{"formula": "FeCo (110)", "sg": "Pm-3m", "case": "7.7-Å-thick slab", "xc": "PET-OMat-S (machine-learned potential)", "surface energy [J/m^2]": 2.32}
{"formula": "WTaN2 (010)", "sg": "Pmc2_1", "case": "11.7-Å-thick slab", "xc": "DFT (PBE)", "mean nearest-neighbour (NN) spacing [angstrom]": 2.169, "geometric slab thickness excluding atomic radii [angstrom]": 9.977, "smallest interatomic separation [angstrom]": 2.100}
{"formula": "SnAl2PbO6", "sg": "R3", "xc": "MACE-MPA-0+D3(BJ) (machine-learned potential)", "elastic stiffness c44 [GPa]": 56.93, "Poisson's ratio from the Hill-averaged bulk and shear moduli": 0.298}
{"formula": "WMoSe2Te2", "case": "sheet", "xc": "HSE06@PBE", "remark": "doubtful", "ionization potential [eV]": 5.50}
{"formula": "YBi2O4Cl", "sg": "P4/mmm", "case": "S substituting for Cl, 1 in 4", "xc": "r²SCAN+rVV10", "cell spin magnetic moment [μ_B]": 1, "maximum atom-resolved spin moment [μ_B]": 0.357}
{"formula": "berndtite (tin disulfide)", "sg": "P-3m1", "xc": "PBE+D3(BJ)", "average electron effective mass [m₀]": 0.39}
{"formula": "pyrochroite H2MnO2", "sg": "P-3m1", "xc": "rev-vdW-DF2", "remark": "not the ground state", "volume per atom [Å3/atom]": 8.8, "measured": "volume = 8.20 Å³/atom (300 K, diffraction)"}
{"formula": "rock-salt HfC", "sg": "Fm-3m", "case": "(001) surface, 7.0 Å film", "xc": "WC", "DOS near EF (about ±0.2 eV) [states/eV per atom]": 0.165}
{"formula": "Ta2AgLiTe6", "sg": "C2/m", "xc": "DFT (PBEsol)", "bulk elastic modulus [GPa]": 54}
{"formula": "ordered Sc0.5Al0.5N (11-20)", "sg": "P3m1", "case": "10.0-Å-thick slab", "xc": "HSE06 hybrid DFT", "ionization potential [eV]": 4.93}
{"formula": "palmierite-type Sr3P2O8", "case": "neutral V(Sr) defect (10-fold site), supercell of 52 atoms", "xc": "r²SCAN+D3(BJ)", "calculated largest eigenvalue gap in the neighborhood of the Fermi level [eV]": 6.194, "calculated HOMO-LUMO energy gap ΔEHL [eV]": 0.000}
{"formula": "PtCoSi4", "sg": "P4/mmm", "xc": "DFT (PBEsol)", "E_form [eV/atom]": -0.54}
{"formula": "Ti5SiN8", "sg": "I-4", "case": "Sb(Ti) defect (site 1 of 2), 1 in every 10 substituted", "xc": "r2SCAN meta-GGA", "lattice parameter a [angstrom]": 7.008, "cell length c [angstrom]": 7.034, "atomic volume change ΔΩ/Ω0 [%]": 1.563}
{"formula": "orthorhombic GeS", "sg": "Pnma", "case": "sheet, 1 layer", "xc": "DFT-LDA", "E_form [eV/atom]": -0.24}
{"formula": "ordered Sb2Se1.5Te1.5", "sg": "Pm", "case": "neutral Se(Sb) defect (next to 4 Se and 2 Te), supercell of 40 atoms", "xc": "r²SCAN+rVV10", "remark": "doubtful", "cell spin magnetic moment [μ_B]": 0.307, "maximum atom-resolved spin moment [μ_B]": 0.071}
{"formula": "disilicon dinitride oxide (Si2N2O)", "sg": "Cmc2_1", "case": "(010) facet, 11.1-Å-thick slab", "xc": "DFT (PBEsol)", "remark": "doubtful: it includes the strain energy of another functional's geometry", "surface energy [J/m^2]": 2.14}
{"formula": "Pd2ThSi2", "case": "(100) slab, roughly 10 Å in thickness, outermost Pd sites occupied by Mn", "xc": "DFT (PBEsol)", "work function φ [eV]": 4.00}
{"formula": "TaHgO3", "sg": "Pm-3m", "case": "neutral V(Ta) defect, supercell of 40 atoms", "xc": "DFT (PBE)", "remark": "doubtful", "DOS near EF (about ±0.4 eV) [states/eV per atom]": 0.110}
{"formula": "Ir2CeP2", "sg": "P4/nmm", "xc": "DFT (PBEsol)", "E_form [eV/atom]": -1.07}
{"formula": "WZ aluminum arsenide (10-10)", "case": "7.0-Å-thick slab", "xc": "PBE+D3(BJ)+SOC", "calculated Eg [eV]": 1.61, "measured": "bulk AlAs (F-43m): band gap = 2.16 eV"}
{"formula": "Si2CGe", "sg": "R3m", "xc": "PBE+D3(BJ)", "remark": "doubtful: it includes the strain energy of another functional's geometry", "E_form [eV/atom]": 0.31}
{"formula": "LaSr3Si8", "sg": "R32", "case": "As(Si) defect (site 1 of 2), 1 in every 16 substituted", "xc": "optB88-vdW", "DOS near EF (about ±0.4 eV) [states/eV per atom]": 0.348}
{"formula": "In2Na", "sg": "P6/mmm", "case": "neutral V(Na) defect, 36-atom cell, Na-rich growth conditions", "xc": "MACE-MPA-0 (machine-learned potential)", "ΔEf [eV]": 0.74}
{"formula": "NiTh (100)", "sg": "Pnma", "case": "13.9-Å-thick slab", "xc": "PET-OMat-S (machine-learned potential)", "surface energy [J/m^2]": 1.39}